Computed values

compound & symmetry & system & functional & remark & result & experimental value \\
\hline
portlandite CaO$_2$H$_2$ & - & - & revPBE & the highest of several in any direction & ν$_{LO}$(Γ) 3747 cm-1 & - \\
monoclinic TlGaSe2 & C2/c & - & B3LYP & it relaxed far from the starting structure & calculated smallest valence-to-conduction band separation at the same k-point 2.56 eV & - \\
rock-salt EuTe & - & - & r2SCAN0 & - & incompressibility 36 GPa & bulk modulus = 40 GPa (high-pressure compression) \\
antifluorite Na$_2$O & - & - & r2SCAN & - & atomisation energy per atom 3.02 eV/atom & cohesive energy = 3.03 eV per atom (heats of formation) \\
orthorhombic IrV & - & - & BLYP & - & lattice parameter a 5.887 Å; length of lattice vector b 6.853 Å; unit-cell edge length c 2.857 Å & a = 5.791, b = 6.756, c = 2.796 Å (diffraction, on the paper's own axes) \\
Fe$_4$LaSb$_{12}$ & Im-3, no. 204 & - & PET-OMat, Reuss's bound at 300 K, on a structure that the potential relaxed and DFT didn't & - & incompressibility 79 GPa & bulk modulus = 89 GPa (skutterudite, 298 K, 99% dense) \\
AlTi$_2$N MAX phase & - & - & LAK & - & mean atomic volume 13 Å³ per atom & - \\
rhombohedral Bi$_2$Te$_3$ & R-3m, no. 166 & - & HSE06+D3 & without LO-TO splitting & highest phonon wavenumber at q = 0 (without LO–TO splitting) 154 cm-1 & highest zone-centre phonon = 137.6 cm⁻¹ (4 K, Raman scattering) \\
CuBaTeF & P4/nmm, no. 129 & - & PBE0 & - & E$_f$ -2.2 eV/atom & - \\
B2 YRh & Pm-3m & - & SCAN & - & lattice parameter a 3.403 Å & a = 3.41 Å (CsCl type, 298 K) \\
spinel Cr$_2$CdO$_4$ & - & - & optB88-vdW & - & site-resolved spin magnetic moment of Cr 2.38 μ_B & - \\
TiBr$_2$ & P-3m1, no. 164 & on the r2SCAN+U+rVV10 structure & RPA & - & atomisation energy per atom 3.59 eV/atom & - \\
VHoO$_4$ & I4$_1$/amd, no. 141 & - & r2SCANh & - & incompressibility 151 GPa & bulk modulus = 143 GPa (powder, high-pressure X-ray diffraction in argon) \\
NaCl-type LaS & - & - & LDA & the same as its TO mode, since it is a metal in this method & ν$_{LO}$(Γ) 275 cm-1 & - \\
HgCl$_2$ & Pnma, no. 62 & - & r2SCANh & - & lattice parameter a 12.919 Å; length of lattice vector b 5.997 Å; unit-cell edge length c 4.382 Å & a = 12.735, b = 5.963, c = 4.325 Å (diffraction, on the paper's own axes) \\
cubic TiCaO$_3$ & Pm-3m, no. 221 & - & MS2 & - & lattice parameter a 3.853 Å & a = 3.81 Å (E2_1 (perovskite type)) \\